First-principles data

We ran PBEsol on Zn5SSe3Te (R3m) (remark: without LO-TO splitting) and found that its highest-frequency Γ mode without LO–TO splitting is 317 1/cm.
We ran PBEsol on NiCoZr2 (P21/m) (external pressure of 8 GPa) (remark: without LO-TO splitting) and found that its highest-frequency Γ mode without LO–TO splitting is 247 1/cm.
We ran r2SCAN on PdZr2P3 (P-4m2) (remark: without LO-TO splitting) and found that its highest-frequency Γ mode without LO–TO splitting is 319 1/cm.
We ran r2SCAN on Cu2Rh4Zr5Hf (I4mm) (+4.5% (110) biaxial strain) (remark: without LO-TO splitting) and found that its highest-frequency Γ mode without LO–TO splitting is 232 1/cm.
When InNi2Pt3 (P4/mmm) is calculated with r2SCAN (remark: without LO-TO splitting), the highest-frequency Γ mode without LO–TO splitting is 219 1/cm.
We ran PET-OMat-S (machine-learned potential) on AlNbTa (I4mm) (remark: without LO-TO splitting) and found that its highest-frequency Γ mode without LO–TO splitting is 307 1/cm.
When Al2In3P3As2 (R3m) (external pressure of 6 GPa) is calculated with GFN1-xTB (tight binding) (remark: without LO-TO splitting), the highest-frequency Γ mode without LO–TO splitting is 450 1/cm.
When Sn3S5Se (P31m) (-0.75% (0001) biaxial strain) is calculated with PET-OMAD-S+D3(BJ) (machine-learned potential) (remark: without LO-TO splitting), the highest-frequency Γ mode without LO–TO splitting is 331 1/cm.
We ran r²SCAN+D3(BJ) on Cu2SiO3 (Cmc21) (+1.6% biaxial strain in the (100) plane, other dimensions held) (remark: without LO-TO splitting) and found that its highest-frequency Γ mode without LO–TO splitting is 1113 1/cm.
When Ga3AgSr2 (Pmm2) is calculated with PET-OMAD-S (machine-learned potential) (remark: without LO-TO splitting), the highest-frequency Γ mode without LO–TO splitting is 215 1/cm.
We ran PBEsol on SnMgBaSe4 (P4/nbm) (remark: without LO-TO splitting) and found that its highest-frequency Γ mode without LO–TO splitting is 314 1/cm.
We ran HSE06 on SnAu2BaS2Se2 (C2) (remark: without LO-TO splitting) and found that its highest-frequency Γ mode without LO–TO splitting is 335 1/cm.
We ran r2SCAN on AlAuO2 (Pna21) (remark: without LO-TO splitting) and found that its highest-frequency Γ mode without LO–TO splitting is 901 1/cm.
We ran PBEsol on Mg2SnSiAs4 (I-4) (remark: without LO-TO splitting) and found that its highest-frequency Γ mode without LO–TO splitting is 377 1/cm.
When Sr2ZrTiO6 (C2/m) (+1.6% biaxial strain in the (001) plane) is calculated with r²SCAN+D3(BJ)-ATM (remark: without LO-TO splitting), the highest-frequency Γ mode without LO–TO splitting is 805 1/cm.
We ran HSE06 on PtYP2 (I-4m2) (remark: without LO-TO splitting) and found that its highest-frequency Γ mode without LO–TO splitting is 453 1/cm.
We ran PET-OMat-S (machine-learned potential) on KAgGeCl6 (F-43m) (remark: without LO-TO splitting) and found that its highest-frequency Γ mode without LO–TO splitting is 308 1/cm.
When Cu2HgSnTe4 (I-42m) (+2.25% shear strain between [110] and [001]) is calculated with LDA (remark: without LO-TO splitting), the highest-frequency Γ mode without LO–TO splitting is 189 1/cm.
When HgTi (Pmma) (using the TiAu cell parameters) is calculated with MACE-MPA-0 (machine-learned potential) (remark: without LO-TO splitting), the highest-frequency Γ mode without LO–TO splitting is 246 1/cm.
When stannite Cu2HgSnSe4 (I-42m) (+1.5% shear strain between [001] and [110]) is calculated with PBEsol (remark: without LO-TO splitting), the highest-frequency Γ mode without LO–TO splitting is 224 1/cm.
In the lab, Si0.5Ge0.5 (diamond-type random alloy, Fd-3m) shows a highest zone-centre phonon of 490 cm⁻¹ (film, 300 K, Raman scattering). We ran HSE06 on SiGe (P3m1) (remark: without LO-TO splitting) and found that its highest-frequency Γ mode without LO–TO splitting is 422 1/cm.
When B2 YZn is calculated with PET-OMAD-S (machine-learned potential) (remark: without LO-TO splitting), the highest-frequency Γ mode without LO–TO splitting is 148 1/cm.
We ran SevenNet-l3i5 (machine-learned potential) on LaTiPt2Ge2 (P-3m1) (remark: without LO-TO splitting) and found that its highest-frequency Γ mode without LO–TO splitting is 212 1/cm.
As measured, unstrained Nb2CaO6 (Pbcn) has a highest zone-centre phonon of 904 cm⁻¹ (powder, FT-Raman at room temperature). We ran r2SCAN on Nb2CaO6 (C2/m) (-0.5% (001) biaxial strain) (remark: without LO-TO splitting) and found that its highest-frequency Γ mode without LO–TO splitting is 863 1/cm.